{"formula": "c-boron arsenide", "observed": "bulk modulus 148 GPa (zinc blende)", "xc": "PET-OMAD-S (machine-learned potential)", "K0 [GPa]": 134}
{"formula": "tungsten digermanide", "sg": "I4/mmm", "case": "at 3 GPa", "xc": "PBEsol", "atomic volume [Å³/atom]": 14.7}